First-principles data

crystal	space group	case	theory	theoretical band gap E<sub>g</sub> [eV]	observed
MnAlSi	I4mm	(110) surface, 8.5 Å film	rVV10	0.0	-
zirconium gallium oxide (Zr<sub>3</sub>GaO)	Cmcm	(100) slab, thickness t = 3.5 Å	hybrid DFT (HSE06)	0.0	-
Sc-Cu-Sn compound Sc<sub>2</sub>Cu<sub>2</sub>Sn	P4/mbm	(100) slab, thickness t = 7.1 Å	DFT (r2SCAN)	0.0	-
(11-20)-oriented ordered InP<sub>0.75</sub>As<sub>0.25</sub> surface	P3m1	thickness t = 8.4 Å	DFT-PBEsol	1.4	-
(010)-oriented CuSnSbSe<sub>3</sub> surface	P2<sub>1</sub>/m	thickness t = 4.0 Å	hybrid DFT (HSE06)	1.4	-
NbNi2Al	P4/mmm	(110) surface, 5.9 Å film	hybrid DFT (HSE06)	0.0	bulk NbNi2Al (Fm-3m): band gap 0 eV (a metal, no gap)
CrTiCN	P4mm	-	hybrid DFT (HSE06)	0.0	-
MgPd8	I4/mmm	(100) surface, 16.5 Å film	DFT-PBEsol	0.0	-
CrSbSe	P213	(001) surface, 12.6 Å film	hybrid DFT (HSE06)	0.6	-
(110)-oriented ordered Ga<sub>0.7</sub>Al<sub>0.3</sub> surface	C2/m	thickness t = 15.3 Å	DFT (LDA)	0.0	-
TlOCl	Pmmn	nanosheet, 3L	r2SCAN+rVV10	1.2	-
Mg-Y-Au-Zn compound MgYAu<sub>4</sub>Zn<sub>2</sub>	-	(11-20) thin film, ~9 Å thick, outermost Au replaced by Cd	hybrid DFT (HSE06)	0.0	-
Zr-Bi compound ZrBi	P2<sub>1</sub>3	(001) slab, thickness t = 8.6 Å	hybrid DFT (HSE06)	0.0	-
Ba2SeTe	Pmmn	(010) surface, 10.2 Å film	HSEsol	2.4	-
Pd-Ni compound PdNi<sub>4</sub>	C2/m	-	PBEsol+SOC	0.0	-
PoS<sub>2</sub>	Fm-3m	-	DFT (LDA)	0.0	-
Ca-Ag compound Ca<sub>2</sub>Ag	-	(10-10) thin film, thickness: approx. 7 Å	HSEsol	0.0	-
Sc4FeGa	C2/c	(010) surface, 11.5 Å film	hybrid DFT (HSE06)	0.0	-
Au-Cu-Sn-Bi compound Au<sub>2</sub>Cu<sub>2</sub>SnBi	I4mm	(100) slab, thickness t = 8.4 Å	DFT-PBEsol	0.0	-
Ru	R-3m	-	DFT (LDA)	0.0	Ru (phase not stated): band gap 0 eV (a metal, no gap)
Nb-W-Mo compound NbW<sub>2</sub>Mo<sub>3</sub>	Cmmm	(010) slab, thickness t = 4.7 Å	DFT-PBEsol	0.0	-
Ca<sub>2</sub>La<sub>2</sub>Ir<sub>8</sub>As<sub>5</sub>P<sub>3</sub>	Imm2	-	DFT (r2SCAN)	0.0	-
(100)-oriented NiAsS surface	Pca2<sub>1</sub>	thickness t = 5.6 Å	r2SCAN+SOC	0.0	-
rubidium selenide (Rb<sub>2</sub>Se<sub>5</sub>)	C2/m	-	HSE12	2.0	-
PtTeSe4	P-1	sheet, 1 layer	HSEsol	1.1	-
Cd<sub>2</sub>Ga<sub>8</sub>P<sub>8</sub>SeS	Pm	-	HSE12s	2.3	-
magnesium mercury zinc sulfide (Mg<sub>2</sub>Hg<sub>2</sub>Zn<sub>3</sub>S<sub>7</sub>)	Cm	-	vdW-DF2	1.3	-
Ru-Ni-Al compound RuNi<sub>4</sub>Al<sub>5</sub>	C2/m	(100) slab, thickness t = 11.8 Å	hybrid DFT (HSE06)	0.0	-
(111)-oriented L12 TiIr<sub>3</sub> surface	Pm-3m	thickness t = 11.1 Å	DFT (LDA)	0.0	-
Ta-Cu-Al compound TaCu<sub>2</sub>Al	P4mm	-	HISS	0.0	-
Mo2ReS5Te	Cm	ultrathin sheet, 1-layer	rVV10	0.0	-
CsRbK2Sr4Bi4	I4mm	-	WC	0.6	-